Computed values

chalcopyrite AgGaSe2 (space group I-42d) / PBE / calculated E_g^dir: 0.20 eV; vs lab value: band gap 1.8 eV (powder, optical band gap)
AsNaS2 (space group P21/c), on the r2SCAN structure / G₀W₀@HSE06 / calculated E_g^dir: 2.74 eV; vs lab value: band gap 2.23 eV
columbite-type CaNb2O6, on the r2SCAN structure / LAK / calculated E_g^dir: 4.43 eV
NiO (space group Fm-3m), on the r2SCAN+U structure / LAK / calculated E_g^dir: 3.05 eV; vs lab value: NiO (R-3m): band gap 4.0 eV (powder, O K-edge x-ray emission and absorption)
Ag2GeS3 (space group Cmc21) / PBEsol / calculated E_g^dir: 0.56 eV; vs lab value: smallest direct gap 2.13 eV (powder, UV-vis diffuse reflectance)
CdI2-type Cl2V / r2SCAN / calculated E_g^dir: 2.50 eV
Ba4Ga4Se12Sn (space group P-421c), on the r2SCAN+rVV10 structure / r2SCAN with spin-orbit coupling / calculated E_g^dir: 1.82 eV; vs lab value: band gap 2.16 eV (tetragonal)
tetragonal FeTe (space group P4/nmm) / r2SCAN0 / calculated E_g^dir: 3.53 eV
KPb2Cl5 (space group P21/c) / HSE06+D3 (remark: it relaxed far from the starting structure) / calculated E_g^dir: 4.74 eV; vs lab value: band gap 4.79 eV (monoclinic)
Cs2CuCl4 (space group Pnma) / r2SCAN+rVV10 / calculated E_g^dir: 0.73 eV
B3NO10Pb3 (space group Pnma) / HSEsol / calculated E_g^dir: 4.49 eV
Na5Al3F14 (space group P4/mnc) / HSE06 / calculated E_g^dir: 9.03 eV
A15 SnV3 / PBE0 / calculated E_g^dir: 0.96 eV
rock-salt PbTe (space group Fm-3m), on the r2SCAN+rVV10 structure / G₀W₀@PBE / calculated E_g^dir: 1.12 eV; vs lab value: smallest direct gap 0.32 eV (rocksalt, 300 K)
CsO6ScSe2 (space group Pnma), on the r2SCAN structure / HSE06 with spin-orbit coupling / calculated E_g^dir: 5.89 eV; vs lab value: optical gap 5.2 eV (298 K, UV-vis diffuse reflectance)
beta-FeO4S / PBEsol / calculated E_g^dir: 0.14 eV
zincochromite (Cr2O4Zn) / HSEsol / calculated E_g^dir: 4.47 eV
AgAsSe2 (space group R-3m), on the r2SCAN structure / CAM-B3LYP / calculated E_g^dir: 3.36 eV; vs lab value: AgAsSe2 (rocksalt (B1), Fm-3m): band gap 0.9 eV
S3Ti (space group P21/m), on the r2SCAN+rVV10 structure / G₀W₀@r2SCAN / calculated E_g^dir: 1.23 eV; vs lab value: optical gap 1.0 eV (rounded literature value)
FeSi2 (space group Cmce) / r2SCANh / calculated E_g^dir: 1.63 eV; vs lab value: smallest direct gap 0.85 eV (beta, optical)
Bi2Cl3Cs3I6 (space group P-3m1) / PBE0 / calculated E_g^dir: 3.54 eV; vs lab value: band gap 2.07 eV
CdCsSe3Y (space group Cmcm), on the r2SCAN+rVV10 structure / DD-r2SCANH with spin-orbit coupling / calculated E_g^dir: 3.72 eV; vs lab value: optical gap 2.54 eV (for light along the 11.1 Å axis, at an unstated temperature, by optical absorption, on a single crystal)
S4TaTl3 (space group I-43m), on the r2SCAN+rVV10 structure / HSE06 / calculated E_g^dir: 3.27 eV; vs lab value: band gap 2.6 eV
α-BiFeO3 / r2SCAN0 / calculated E_g^dir: 4.90 eV
InNaO2 (space group R-3m), on the r2SCAN structure / G₀W₀@r2SCAN / calculated E_g^dir: 4.31 eV; vs lab value: band gap 3.9 eV (rhombohedral delafossite, powder, diffuse reflectance spectroscopy)
Dy2O3 (space group Ia-3), on the r2SCAN structure / LC-ωPBE (remark: 4f levels left out) / calculated E_g^dir: 10.79 eV; vs lab value: band gap 4.9 eV (optical edge)
K2S5Sn2 (space group C2/c) / PBE+D3 / calculated E_g^dir: 1.73 eV
ilmenite-type BiNaO3 / HSEsol / calculated E_g^dir: 2.95 eV
gamma-Ge3N4 (space group Fd-3m) / PBE0 / calculated E_g^dir: 4.26 eV
hexagonal perovskite Ba5O15Ta4 / HSE06+D3 / calculated E_g^dir: 4.61 eV
Pb4Ga4GeS12 (space group P-421c), on the r2SCAN structure / HSE06 with spin-orbit coupling / calculated E_g^dir: 2.91 eV; vs lab value: band gap 2.35 eV (optical spectrum)
Sm4GaSbS9 (space group Aea2), on the r2SCAN structure / r2SCAN0 (remark: 4f levels left out) / calculated E_g^dir: 4.04 eV; vs lab value: optical gap 2.23 eV (orthorhombic)